First-principles data

Q: What does PBEsol give for Mg2InGa3O8 (magnesium indium gallium oxide) in R-3m, No. 166 (remark: doubtful: two programs disagree under PBEsol)?
A: The hole effective mass mh* harmonically averaged over directions is 1.511 m0.

When NiTiO3 (R-3) is measured, the volume is 10.08 Å³/atom (diffraction).
Task: estimate the PET-OMat-S (machine-learned potential) result for ilmenite NiTiO3 in R-3 (remark: not the ground state).
Answer: atomic volume 10.4 Å^3/atom

Q: What does PBEsol give for CaMgSe2 (calcium magnesium selenide) in Cmcm, No. 63?
A: The effective mass of electrons is 0.23 m0.

Q: What does BEEF-vdW give for ordered Mg0.75Cd0.25O in P-6m2, No. 187?
A: The effective mass of electrons is 0.30 m0.